DFT results

At the r2SCAN level, FeCo2As3 (space group Pnma) shows an atomic volume of 13.4 Å³ per atom. At the r2SCAN level, zircon-type scandium vanadate (space group I41/amd) shows an atomic volume of 11.7 Å³ per atom. When it is measured, the volume is 11.72 Å³/atom (diffraction). At the r2SCAN level, fluoroperovskite cesium calcium fluoride shows an atomic volume of 18.4 Å³ per atom. According to r²SCAN+rVV10, Pd4InAl (space group Pmc21) has an atomic volume of 15.3 Å³ per atom.